Calculated properties

| formula | space group | experiment | theory | atomic volume [Å³/atom] |
|---|---|---|---|---|
| In4AsN3 | P-43m | - | SevenNet-l3i5 (machine-learned potential) | 18.7 |
| AlB2N3 | Cm | - | LDA | 8.4 |
| ordered BiOI₀.₅Br₀.₅ | Pmn2₁, No. 31 | - | PBEsol | 23.3 |
| zircon (ZrSiO₄) | - | volume 10.97 Å³/atom (diffraction) | PBE | 11.2 |